formula & symmetry & method & volume per atom [Å³ per atom] & lab value \\
\hline
NdCu₂O₄ & C2/c & DFT (r2SCAN) & 11.6 & - \\
V3PtC2 & P63/mmc & DFT (r2SCAN) & 10.8 & - \\
monoclinic NbVSe$_{6}$ & P2$_{1}$/m, monoclinic & r2SCAN+D4 & 21.2 & - \\
cubic NbMn & Pm$\bar{3}$m, cubic & DFT (r2SCAN) & 14.2 & - \\
orthorhombic CrAlSi$_{2}$ & Cmcm, orthorhombic & DFT (r2SCAN) & 13.6 & - \\
orthorhombic YIn$_{3}$N$_{4}$ & Pbam, orthorhombic & DFT (r2SCAN) & 14.3 & - \\
trigonal Ga$_{5}$BiP$_{4}$ & P3m1, trigonal & r2SCAN+rVV10 & 21.5 & - \\
trigonal Pt$_{2}$In$_{2}$Te$_{5}$ & P3m1, trigonal & r2SCAN+rVV10 & 26.4 & - \\
ZrSnS4 & Pmn21 & r2SCAN+rVV10 & 23.7 & - \\
BiO2 & C2/c & DFT (r2SCAN) & 14.3 & volume 13.98 Å³/atom (diffraction) \\
orthorhombic Mg$_{3}$Fe$_{3}$SnGe$_{2}$ & Pmmn, orthorhombic & DFT (r2SCAN) & 17.1 & - \\
monoclinic CoNiPd$_{2}$ & P2/m, monoclinic & DFT (r2SCAN) & 12.9 & - \\